| compound | symmetry | method | isotropic shear modulus [GPa] | orientation-averaged Young's modulus [GPa] | effective isotropic Poisson ratio | c11 [GPa] | c12 [GPa] | c13 [GPa] | expt. |
|---|---|---|---|---|---|---|---|---|---|
| bixbyite Sc2O3 | - | HSE | 89.3 | 230 | 0.290 | 292 | 129 | 129 | shear modulus 90.5 GPa (on a polycrystal), Young's modulus 241.24 GPa (ceramic, transparent, low porosity), Poisson's ratio 0.288 (polycrystal, 99.8% dense, ultrasonic pulse-echo) |
| InNbO4 | P2/c | BLYP | 56.9 | 152 | 0.333 | 224 | 117 | 124 | - |
| hcp Mg | - | revTPSS | 20.2 | 51.4 | 0.276 | 67.2 | 29.5 | 21.0 | shear modulus 16.5 GPa (298 K), Young's modulus 44.1 GPa (293 K, 99+% purity), Poisson's ratio 0.28 (hcp), C11 59.7 GPa (hcp, single crystal, 298 K), C12 26.2 GPa (hexagonal, single crystal, 293 K, ultrasonic), C13 21.7 GPa (hexagonal, single crystal, 293 K, ultrasonic) |
| CaTiSiO5 | C2/c | revTPSS | 69.6 | 176 | 0.267 | 196 | 74.6 | 58.9 | - |
| L12 Rh3Zr | - | DFT-LDA | 132 | 338 | 0.280 | 378 | 195 | 195 | - |
| Cu | - | BEEF-vdW | 45.3 | 121 | 0.335 | 153 | 106 | 106 | shear modulus 46 GPa (99.90% pure), Young's modulus 117 GPa (bulk material), Poisson's ratio 0.35 (fcc), C11 169 GPa (cubic, 298 K), C12 121.4 GPa (cubic, single crystal, 298 K) |
| kieserite-type FeSO4·H2O | - | GGA-PBEsol | 26.3 | 67.6 | 0.283 | 136 | 60.5 | 33.6 | - |
| AlTa4C3 MAX phase | - | r²SCAN | 160 | 396 | 0.235 | 466 | 157 | 153 | shear modulus 132 GPa (β, 413 MAX phase), Young's modulus 324 GPa (β, 413 MAX phase), Poisson's ratio 0.23 (β) |
| Be2C | Fm-3m, No. 225 | B3LYP | 238 | 517 | 0.0857 | 607 | 8.3 | 8.3 | Young's modulus 350 GPa (cubic, 293 K), Poisson's ratio 0.1 (ceramic, 298 K, hot pressed, 92% dense, 90-96% pure) |
| Co2SiO4 | Pnma | r²SCAN | 62.9 | 166 | 0.318 | 198 | 104 | 109 | shear modulus 62 GPa (ultrasonic resonance), Poisson's ratio 0.317 (300 K, isotropic, derived from measured elastic moduli) |
| orthorhombic PbCsBr3 | - | GGA-PBEsol | 6.81 | 18.2 | 0.339 | 30.2 | 11.8 | 17.8 | Young's modulus 15.8 GPa |
| Au | Fm-3m | optB88-vdW | 16.6 | 47.9 | 0.444 | 154 | 136 | 136 | shear modulus 27 GPa (approximate value), Young's modulus 80 GPa (fcc, 293 K), Poisson's ratio 0.42 (fcc, as drawn), C11 187 GPa (fcc, single crystal), C12 157 GPa (fcc, single crystal, 298 K) |